Calculated properties

compound & symmetry & system & theory & remark & volume [Å³/atom] & experiment \\
\hline
Ru3Ir3Co & Cm & spins parallel & BLYP & - & 14 & - \\
Zn₄CoY & F4̄3m, #216 & - & MACE-MPA-0 (machine-learned potential) & - & 15 & - \\
GeCu₂O₄ & C2/c, #15 & ε_biax = -1.5% in the (110) plane & HSE06 & - & 11 & - \\
Ru₆Mo & C2/m, #12 & ε_biax = -2.4% in the (001) plane & r2SCAN & - & 14 & - \\
SnGaPt₆ & Fm3̄m, #225 & under 3 GPa pressure & r2SCAN & - & 15 & - \\
MgCo2Sn & P4/mmm & - & N12-SX & - & 14 & - \\
InAgZr & P6̄2m, #189 & - & LDA & - & 19 & - \\
tetragonal GaMn₃ & - & - & r2SCAN & not the ground state & 13 & - \\
SiS2 & Pa-3 & - & r2SCAN+D3(BJ) & - & 15 & SiS2 (I-42d): volume = 21.34 Å³/atom (diffraction) \\
fcc elemental silver & - & ε_biax = -1.5% in the (111) plane & LAK & doubtful: the k-mesh, or the interpolation on it, may be too coarse & 19 & unstrained Ag (Fm-3m): volume = 17.06 Å³/atom (diffraction) \\
ZrS2 & R-3m & - & LDA & - & 22 & - \\
TiPbGe₂O₇ & C2, #5 & - & SevenNet-0 (machine-learned potential) & - & 13 & - \\
CuSr₂F₆ & Cmce, #64 & uniaxial strain ∥ [100]: -0.5% & r2SCAN & - & 15 & unstrained CuSr2F6 (Cmce): volume = 14.88 Å³/atom (diffraction) \\
AlIn₅P₄Sb₂ & P3m1, #156 & - & optB88-vdW & - & 28 & - \\
MoTlOCl4 & C2 & - & r2SCAN+rVV10 & - & 23 & - \\
CBr4 & I-42m & - & r2SCAN+D3(BJ) & - & 30 & CBr4 (C2/c): volume = 31.88 Å³/atom (diffraction) \\